Formula  Space group  System  Functional  Remark  Result  lab value
low clinoenstatite magnesium metasilicate  -  -  PBE  -  volume 10.8 Å³/atom  volume = 10.45 Å³/atom (diffraction)
WSSe  -  sheet, -2% biaxial strain in its plane  GFN1-xTB (tight binding)  -  electron effective mass 0.69 m_e  -
trigonal Pb$_{2}$SeTe  P3m1, #156  constrained to the Hg$_{2}$SeTe lattice  PBE  -  lowest optical phonon at the zone centre (negative if imaginary) 24.20 cm⁻¹  -
tetragonal Fe$_{3}$Co$_{2}$Cu$_{7}$ intermetallic  P-4m2, #115  16 GPa  EAM (force field)  -  volume 10.7 Å³/atom  -
orthorhombic hafnium titanium silicide (HfTiSi$_{4}$)  Amm2, #38  uniaxial strain ∥ [001]: -1%  PBEsol  -  density of states within about 0.2 eV of the Fermi level 0.230 states/eV per atom; energy relative to the unstrained cell 0.849 meV/atom; uniaxial stress, positive in tension -1.740 GPa  -
orthorhombic titanium molybdenum silicide (TiMoSi$_{4}$)  Cmme, #67  -  MACE-MPA-0 (machine-learned potential)  -  formation energy -0.47 eV/atom  -
cubic Ti$_{3}$Ni$_{5}$ intermetallic  Im-3m, #229  -  EAM (force field)  without LO-TO splitting  highest zone-center phonon 337 cm-1  -
trigonal cadmium mercury zinc telluride (Cd$_{2}$HgZn$_{3}$Te$_{6}$)  P3m1, #156  -  MACE-MPA-0+D3(BJ) (machine-learned potential)  -  shear modulus (Hill average) 14.80 GPa; Young's modulus (Hill average) 40.07 GPa; elastic constant C11 66.32 GPa; elastic constant C12 39.04 GPa; elastic constant C13 28.92 GPa; elastic constant C33 86.11 GPa  -
monoclinic lead zirconium titanium oxide (Pb$_{3}$Zr$_{2}$TiO$_{9}$)  Pm, #6  +1.6% (010) biaxial strain, out-of-plane dimension fixed  MACE-MPA-0 (machine-learned potential)  -  energy relative to the unstrained cell 4.979 meV/atom; mean in-plane stress, positive in tension 3.216 GPa  -
tetragonal Cu$_{3}$Ni intermetallic  I4/mmm, #139  uniaxial strain ∥ [100]: -1%  r2SCAN  -  volume 11.1 Å³/atom  -
monoclinic cobalt nickel silicide (Co$_{3}$NiSi$_{8}$)  C2/m, #12  +3% (100) biaxial strain, out-of-plane dimension fixed  PBE  -  density of states within about 0.4 eV of the Fermi level 0.325 states/eV per atom; energy relative to the unstrained cell 27.34 meV/atom; mean in-plane stress, positive in tension 10.24 GPa  -
monoclinic ZrGeSi$_{2}$O$_{8}$  C2/m, #12  8 GPa  MS2  -  electron effective mass 1.01 m_e  -